At the HSE06 level, La₃LuO₄Br₄ (P4mm) shows a formation energy of -3.10 eV per atom.
At the r2SCAN level, YIr (P63/mmc) shows a formation energy of -0.38 eV per atom. As measured, YIr (Pm-3m) has a formation enthalpy of -132 kJ/mol (powder, direct synthesis calorimetry at 1473 K).
According to r2SCAN, CaFe₄Sb₁₂ (Im3̄) has a formation energy of -0.08 eV per atom.
According to r²SCAN+rVV10, PbCuI3 (R-3) has a formation energy of -0.47 eV per atom.
At the r2SCAN level, Gd2S3-type Y₂O₃ shows a formation energy of -3.77 eV per atom. When Y2O3 (cubic, Ia-3) is measured, the formation enthalpy is -455.4 kcal/mol, or -3.95 eV/atom (298 K).
According to r²SCAN+U, Mn₃O₄ (Pbam) has a formation energy of -1.98 eV per atom. Experimentally, Mn3O4 (I41/amd) has a formation enthalpy of -1386.6 kJ/mol, or -2.053 eV/atom (298 K).
According to r2SCAN, URuSi (Pnma) has a formation energy of -0.66 eV per atom.
According to r²SCAN+rVV10, CsGeCl₃ (P2₁2₁2₁) has a formation energy of -1.58 eV per atom.
According to r2SCAN, CsAuGa (Cmce) has a formation energy of -0.17 eV per atom.
According to r2SCAN, La₂BeP₄ (I4̄2d) has a formation energy of -1.03 eV per atom.
According to PBE, Nb₆Ni₇Ga₆ (P4̄m2) has a formation energy of -0.35 eV per atom.
According to r²SCAN+rVV10, CsPbBr₃ (P6₃/mmc) has a formation energy of -1.45 eV per atom.